r2SCAN+U gives BaYNiO4 (Cmcm) a computed band gap of 0.00 eV.
DD-RSH-CAM with spin-orbit coupling predicts that NbO2F (Cc) has a computed band gap of 5.22 eV. In the lab, NbO2F (alloy, Pm-3m) shows a band gap of 3.1 eV (diffuse reflectance).
DFT-HSE06 predicts that Tl2Ti4O9 (thallium titanium oxide) (No. 12) has a computed band gap of 3.82 eV.
r2SCAN+rVV10 gives β-InSe (No. 194) a computed band gap of 0.85 eV. In experiments on it, the band gap is 1.34 eV (as the energy of the lowest free exciton, at 17 K, by optical absorption, on a single crystal).
DFT-HSE06 gives rhombohedral LaAlO3 (R-3c) a computed band gap of 5.48 eV. As measured, it has a band gap of 5.6 eV (single crystal, optical measurement).
DFT-HSE06 predicts that TcFe10NiBaO19 (No. 186) has a computed band gap of 2.29 eV.
HSEsol gives LiAlSnSe4 (lithium aluminum tin selenide) (No. 82) a computed band gap of 2.87 eV.
DFT-r2SCAN predicts that Al2ZnB2ON4 (No. 4) has a computed band gap of 2.48 eV.